compound	symmetry	functional	volume [Å³/atom]	expt.
PbZrO3	I4/m	PBEsol	17	PbZrO3 (Pbam): volume = 14.27 Å³/atom (100 K, diffraction)